| formula | symmetry | theory | remark | result | observed |
|---|---|---|---|---|---|
| SrBa₂O₃ | No. 164 | PBEsol | - | static dielectric constant 46.8 | - |
| Pb₂Cd₂SSe₂Te | No. 38 | PET-OMat-S (machine-learned potential) | - | volume 35.6 Å³ per atom | - |
| Nb₂LiKO₆ | No. 146 | r2SCAN | - | density 4.339 g/cm³; mean distance to the nearest neighbour 1.976 Å; lattice constant a 5.565 Å; lattice constant c 14.04 Å; mean distance from Li to its 6 nearest neighbours 2.363 Å; mean distance from K to its 6 nearest neighbours 2.697 Å | - |
| HgAsP | No. 160 | r2SCAN-L | - | formation energy 0.03 eV per atom | - |
| CuLuSe₂ | No. 12 | PET-OMAD-S (machine-learned potential) | - | bulk modulus 52 GPa | - |
| LaZn3Si | I4mm | HSE06 | without LO-TO splitting | highest zone-center phonon frequency 310 cm⁻¹ | - |
| Sn₂Pb₂Se₃Te | No. 47 | r2SCAN | - | volume 29.6 Å³ per atom | - |
| lithium selenogallate | No. 122 | B3LYP | - | calculated band gap 3.46 eV | band gap = 3.4 eV (powder, optical band gap) |
| La2Cl3I3 | P-6 | PBEsol | - | hole mass (harmonic mean over directions) 0.743 m_e; shear modulus (Hill average) 16.79 GPa; Young's modulus (Hill average) 42.85 GPa; elastic constant C11 47.06 GPa; elastic constant C12 15.67 GPa | - |
| AlCdCl₄ | No. 2 | rVV10 | - | formation energy -1.50 eV per atom | - |
| CuRu₂Hf₃ | No. 123 | SevenNet-l3i5 (machine-learned potential) | - | volume 17.3 Å³ per atom | - |
| ScAg₂BO₄ | No. 82 | r2SCAN | - | lowest optical phonon at the zone centre (negative if imaginary) 62.28 cm⁻¹; mean electronic relative permittivity 4.581; long-wavelength refractive index (mean over directions) 2.140 | - |